When Se4S [C2, #5] is calculated with r2SCAN meta-GGA, the average volume per atom is 28.9 Å³/atom. When Ti5Li11O16 [P-1, #2] is calculated with r2SCAN meta-GGA, the average volume per atom is 8.8 Å³/atom. We ran r2SCAN meta-GGA on CsLaTaNbO7 [Cm] and found that its average volume per atom is 15.7 Å³/atom. When Be4CaBaN4 [P4/nbm, #125] is calculated with r2SCAN meta-GGA, the average volume per atom is 11.9 Å³/atom. We ran r²SCAN+rVV10 on Mg8Hg3TcTe12 [P1] and found that its average volume per atom is 33.7 Å³/atom. We ran r2SCAN meta-GGA on CaSrBa2Li2Si2N6 [Cc, #9] and found that its average volume per atom is 15.5 Å³/atom. We ran r2SCAN meta-GGA on Ir2KO4 [R-3m, #166] and found that its average volume per atom is 15.0 Å³/atom. When Bi11TlO6F24 [P1, #1] is calculated with r²SCAN+rVV10, the average volume per atom is 13.6 Å³/atom. When MnZrGe [P6_3mc, #186] is calculated with r2SCAN meta-GGA, the average volume per atom is 17.1 Å³/atom. We ran r2SCAN meta-GGA on Ir4PbBa3K8O16 [Fmm2, #42] and found that its average volume per atom is 17.9 Å³/atom. We ran r2SCAN meta-GGA on Maddrell's salt (NaPO3) [P21/c] and found that its average volume per atom is 12.6 Å³/atom. In the lab, NaPO3 (Pnma) shows a volume of 13.46 Å³/atom (diffraction). When Mn5Rh4Au4Sn [Pmmn] is calculated with r2SCAN meta-GGA, the average volume per atom is 15.6 Å³/atom.